Calculated properties

DFT-HSE06 run on ordered Ga₀.₇₅Al₀.₂₅As₀.₇₅Sb₀.₂₅ (space group R3m), +3.6% [0001]/[1-100] shear strain finished: theoretical lowest direct band-gap energy E_dir = 0.660 eV, energy relative to the unstrained structure = 3.805 meV per atom, shearing stress = 1.399 GPa
MN15 run on Zr₂PtS₆ (space group P-3m1), [1-100] axis strained uniaxially by +3% finished: theoretical lowest direct band-gap energy E_dir = 3.526 eV
HISS run on ordered K₂Si₀.₅Ge₀.₅P₂ (space group I222), [001] axis strained uniaxially by -2% finished: theoretical lowest direct band-gap energy E_dir = 2.572 eV
DFT-HSE06 run on Al5As3Sb2 (space group R3m) finished: theoretical lowest direct band-gap energy E_dir = 1.326 eV
DFT-HSE06 run on ordered Sr₀.₅Ba₀.₅O (space group I4₁/amd) finished: theoretical lowest direct band-gap energy E_dir = 3.824 eV
HSE06+D3(BJ) run on epsilon-InSe (space group P-6m2), +2.4% biaxial strain in the (0001) plane finished: theoretical lowest direct band-gap energy E_dir = 0.677 eV; vs expt.: unstrained InSe (P-6m2): band gap = 1.31 eV (4 K, near-band-edge photoluminescence peak)
HSE06+D3(BJ) run on Ca₂CdIBr₅ (space group Cm), [010] axis strained uniaxially by -1.2% finished: theoretical lowest direct band-gap energy E_dir = 3.931 eV, energy relative to the unstrained structure = 0.532 meV per atom, tension-positive uniaxial stress = -0.466 GPa
DFT-HSE06 run on r-boron nitride (space group R3m), [11-20] axis strained uniaxially by +1.5% finished: theoretical lowest direct band-gap energy E_dir = 6.061 eV; vs expt.: BN (hexagonal (layered), P63/mmc): smallest direct gap = 6.42 eV (film, 300 K, photocurrent excitation spectroscopy)
DFT-HSE06 run on MgCd2Be2Te5 (space group I-4m2) finished: theoretical lowest direct band-gap energy E_dir = 2.457 eV
revM06 run on RbLi₂YCl₆ (space group R-3), pressurized to 4 GPa finished: theoretical lowest direct band-gap energy E_dir = 8.626 eV
DFT-HSE06 run on Hf4Au4InGa3 (space group P-43m), at 2 GPa finished: theoretical lowest direct band-gap energy E_dir = 0.761 eV
r2SCAN0 run on ScSb₃Se₆ (space group R3m) finished: theoretical lowest direct band-gap energy E_dir = 1.394 eV